* triclinic Cu27Ag13 (space group No. 1), (101) face: r2SCAN surface energy 1.36 J m-2
* cubic Cu(100) grown on monoclinic As2Te3(001): r²SCAN+rVV10 (remark: this method failed a lab check: work of separation) work of interfacial separation 1.51 J m-2
* hexagonal Mo2GaC(10-12) grown on tetragonal AuBr(001): r²SCAN+rVV10 minimum interfacial distance 2.63 angstrom, interface dipole (ID) -0.961 eV
* cubic Pb(110) grown on orthorhombic SrN6(011): r²SCAN+rVV10 (remark: this method failed a lab check: work of separation) work of interfacial separation 0.247 J m-2
* junction between CdSe0.5Te0.5 and In0.5Ga0.5Sb grown on In0.5Ga0.5Sb(110): HSE06 with spin–orbit coupling valence band offset of CdSe0.5Te0.5 with respect to In0.5Ga0.5Sb -0.999 eV, calculated energy gap of CdSe0.5Te0.5 1.19 eV, calculated energy gap of In0.5Ga0.5Sb 0.241 eV
* Pt3Sn(111) on NaTaO3(001) (orthorhombic perovskite structure): r²SCAN+rVV10 separation between the metal and substrate slabs 2.17 angstrom
* cubic Co2FeSi(111) grown on orthorhombic Ni2Ge(100): r²SCAN+rVV10 work of interfacial separation 4.45 J m-2, minimum interfacial distance 2.42 angstrom, CPD -0.482 eV
* hexagonal La(0001) grown on hexagonal SrIn2P2(0001): r²SCAN+rVV10 (remark: this method failed a lab check: work of separation) work of interfacial separation 2.35 J m-2
* CsCl-type TiCo: r2SCAN shear modulus 90 GPa, elastic modulus (E) 226 GPa [experiment: shear modulus 54 GPa, Young's modulus 143 GPa]
* hexagonal Dy(10-10) grown on cubic Gd2O3(110): r²SCAN+rVV10 (remark: this method failed a lab check: work of separation) work of interfacial separation 2.15 J m-2
* P63/mmc V2GaC(0001) on Fd-3m Ge(111): r²SCAN+rVV10 with HSE06 band edges (remark: this method failed a lab check: a barrier's change between two metals on one substrate) electron injection barrier 0.648 eV, hole injection barrier 0.0227 eV
* R-3m Al4C3(0001) on Cm ScAl3N4(010) [wurtzite (11-20)]: r²SCAN+rVV10 work of interfacial separation 1.51 J m-2, minimum interfacial distance 1.90 angstrom, interface dipole (ID) -0.111 eV